PbHgS2 (P-3m1) / PET-OMAD-S (machine-learned potential) / average volume per atom: 23.2 A^3/atom
MgS (P6_3mc, hexagonal) / OFR2 / average volume per atom: 22.2 A^3/atom [expt.: MgS (Fm-3m): volume 17.61 Å³/atom (diffraction)]
Li2BaO2 (P-3m1, trigonal) / HSE06 / average volume per atom: 13.7 A^3/atom
Cu3Au-type TiPt3, under 12 GPa pressure / LDA / average volume per atom: 13.9 A^3/atom [expt.: TiPt3 (Pm-3m) at ambient pressure: volume 14.80 Å³/atom (diffraction)]
SiC (Imm2), -0.8% biaxial strain in the (100) plane / r²SCAN / average volume per atom: 10.7 A^3/atom [expt.: unstrained SiC (24-layer polytype, R3m): volume 10.37 Å³/atom (diffraction)]
MgZn2P2 (P-3m1, trigonal) / PBEsol / average volume per atom: 17.0 A^3/atom
GaAlTe3 (Cmc2_1, orthorhombic) / HSE06+D3(BJ) / average volume per atom: 27.4 A^3/atom
Au2Cu (P4/nmm, tetragonal) / PBEsol / average volume per atom: 15.1 A^3/atom
MgY3C (Pm-3m), +3% uniaxial strain along [110] / SevenNet-0 (machine-learned potential) / average volume per atom: 25.0 A^3/atom
SnPbSi2 (R3m, rhombohedral) / HSE06 / average volume per atom: 28.2 A^3/atom
InGaTe (P3m1), -1% uniaxial strain along [0001] / PET-OMAD-S (machine-learned potential) / average volume per atom: 26.4 A^3/atom
Nb2C (P-3m1) / r²SCAN+SOC / average volume per atom: 14.1 A^3/atom
CaPdNiP2 (I-4m2) / PBEsol / average volume per atom: 15.1 A^3/atom
Li2HgSiSe4 (I-42m) / HSE06 / average volume per atom: 24.0 A^3/atom
AgInGa4TeS3Se4 (Cm, monoclinic) / r²SCAN+D4 / average volume per atom: 24.9 A^3/atom
K2Li4BiAs (Pmm2, orthorhombic) / PBEsol+D3(BJ) / average volume per atom: 23.6 A^3/atom
palmierite-type Ba3P2O8 / SevenNet-l3i5+D3(BJ) (machine-learned potential) / average volume per atom: 14.9 A^3/atom [expt.: volume 14.63 Å³/atom (300 K, diffraction)]
Mo2STe3 (P-3m1, trigonal), -2% (0001) biaxial strain / LDA / average volume per atom: 21.5 A^3/atom
Al4PAs2Sb (R3m, rhombohedral), +2% axial strain in the [0001] direction / GFN1-xTB (tight binding) / average volume per atom: 22.6 A^3/atom
TiO2 (I4/mmm) / vdW-DF2 / average volume per atom: 26.4 A^3/atom [expt.: TiO2 (P42/mnm): volume 10.41 Å³/atom (diffraction)]
W2MoGeC4 (P3m1, trigonal), -0.5% (11-20) biaxial strain / PBEsol / average volume per atom: 12.4 A^3/atom
NaAlTe2 (I4/mcm, tetragonal) / r²SCAN / average volume per atom: 29.4 A^3/atom
HgZn2SSe2 (Imm2, orthorhombic) / Stillinger-Weber (force field) / average volume per atom: 23.5 A^3/atom
Cd2Zn3SSe4 (Cm, monoclinic) / PBEsol / average volume per atom: 23.8 A^3/atom